With MACE-MPA-0 (machine-learned potential), we obtain for Cu$_2$Se$_3$ (Immm, No. 71) (remark: without LO-TO splitting) a highest phonon wavenumber at q = 0 (without LO–TO splitting) of 206 1/cm.
With r²SCAN, we obtain for zinc germanium phosphide (Aem2, No. 39) an E$_{form}$ of -0.3 eV atom⁻¹. Measurements on ZnGeP2 (I-42d) find a formation enthalpy of -96.7 kJ/mol.
With EAM (force field), we obtain for Co2PtCu4 (P1) an average volume per atom of 12 Å³/atom.
Calculations on Zn$_2$SrRb$_2$S$_4$ (C2/m, No. 12) with PET-MAD-S 1.6 (machine-learned potential) yield a Voigt–Reuss–Hill shear modulus of 16.02 GPa, a Young's modulus E in the Hill approximation of 39.73 GPa, a Poisson's ratio (Voigt–Reuss–Hill average) of 0.240, a longitudinal acoustic velocity (polycrystalline average) of 3.621 km/s, a v$_t$ (polycrystal) of 2.119 km/s and a Debye temperature derived from elastic moduli of 233.9 K.
With vdW-DF, we obtain for Cu$_2$PtSc$_2$ (I4/mmm, No. 139) a density of electronic states g(E) within roughly 0.2 eV on either side of the Fermi level of 0.400 states/eV per atom.
With rSCAN, we obtain for TaMoTiC$_3$ (P3m1, No. 156) a density of electronic states g(E) within roughly 0.2 eV on either side of the Fermi level of 0.390 states/eV per atom.
With WC, we obtain for Al$_4$Ir$_2$Fe (I4/mmm, No. 139) a density of electronic states g(E) within roughly 0.4 eV on either side of the Fermi level of 0.351 states/eV per atom.
With rMGGAC, we obtain for MoCs$_2$I$_3$Br$_3$ (P-3m1, No. 164) a calculated bandgap of 0.0 eV.
Calculations on Ga$_6$Hf$_{10}$N (P-31m, No. 162) (+0.75% shear strain between [11-20] and [1-100]) with GGA-PBEsol yield a calculated bandgap of 0.0 eV.
Calculations on PdCaS$_2$O (Cmcm, No. 63) with GGA-PBEsol yield a density of electronic states g(E) within roughly 0.2 eV on either side of the Fermi level of 0.487 states/eV per atom.
Calculations on Ga$_2$CdZnSc$_4$ (P4/mmm, No. 123) with r²SCAN yield a density of 5.319 g/cm^3, a nearest-neighbor distance averaged over all atoms of 2.914 Å, a cell parameter a of 4.780 Å, a lattice constant c of 6.791 Å and an average distance from the Cd site to its 8 nearest neighbors of 2.968 Å.
With WC, we obtain for Au2Al2C3 (R3m) a density of electronic states g(E) within roughly 0.2 eV on either side of the Fermi level of 0.453 states/eV per atom.
Calculations on barium hexaboride (Pm-3m, No. 221) with PET-MAD-S 1.6 (machine-learned potential) yield an average volume per atom of 11 Å³/atom. Experiment gives it a volume of 11.11 Å³/atom (diffraction).
Calculations on BeMg$_3$N$_2$O (P4/mmm, No. 123) with CHGNet 0.3.0 (machine-learned potential) yield a Voigt–Reuss–Hill shear modulus of 65.14 GPa, a Young's modulus E in the Hill approximation of 165.1 GPa, a second-order elastic constant C$_{11}$ of 234.2 GPa, a second-order elastic constant C$_{12}$ of 69.93 GPa, a second-order elastic constant C$_{13}$ of 52.78 GPa and a second-order elastic constant C$_{33}$ of 243.2 GPa.
Calculations on Hf$_3$Ge$_2$ (P4/mbm, No. 127) with DFT-LDA yield a density of electronic states g(E) within roughly 0.2 eV on either side of the Fermi level of 0.736 states/eV per atom.
Calculations on vysotskite (palladium sulfide) with GGA-PBEsol yield an average volume per atom of 17 Å³/atom. As measured, PdS (P42/m) has a volume of 17.08 Å³/atom (diffraction).
With rev-vdW-DF2, we obtain for Zr2Ta2Se7Te (Pm) an E$_{form}$ of -1.0 eV atom⁻¹.
Calculations on ReNaF$_6$ (Fm-3m, No. 225) with DFT-LDA yield a spin polarization near the Fermi level of 100 % and a largest local magnetic moment (spin contribution) of 1.483 μB.
Calculations on MoCrP$_2$ (P-6m2, No. 187) (P-6m2 order with 6% unlike pairs) with rev-vdW-DF2 (remark: doubtful: it includes the strain energy of another functional's geometry) yield a configurational energy relative to the ordered P-6m2 structure containing 12% unlike pairs of 3.447 meV/atom.
Calculations on CsRbCu2F6 (I422) (at 2 GPa) with r2SCAN+SOC yield an average volume per atom of 15 Å³/atom.
Calculations on AlGaMg$_6$ (P4/mmm, No. 123) with TPSS yield a density of electronic states g(E) within roughly 0.2 eV on either side of the Fermi level of 0.391 states/eV per atom.
With HLE17, we obtain for cesium orthovanadate (Imm2, No. 44) (remark: doubtful) a direction-averaged hole mass m$_h$ (harmonic mean) of 6.334 m_e.
With GGA-PBEsol, we obtain for W2CoNi2Si4 (P3m1) an E$_{form}$ of -0.1 eV atom⁻¹.
With HSE, we obtain for W5VN6 (P3m1) a density of electronic states g(E) within roughly 0.4 eV on either side of the Fermi level of 0.550 states/eV per atom.